First-principles data

According to HSE, RbVBr3 [P6_3/mmc] has a calculated band gap of 3.24 eV. According to DD-r2SCANH, ordered Zr0.5Ti0.5GeO4 [I-4] has a calculated band gap of 4.92 eV. At the HSEsol+SOC level, Pd6AuCu2Sn3 [Pmmm] (ε_biax = -2.25% in the (010) plane) shows a calculated band gap of 0.00 eV. Experiment gives GeS0.5Se0.5 (alloy, Pnma) a band gap of 1.38 eV (polarised absorption and photoreflectance). According to HSE06@PBE, ordered GeS0.5Se0.5 [Pmn2_1] has a calculated band gap of 1.47 eV.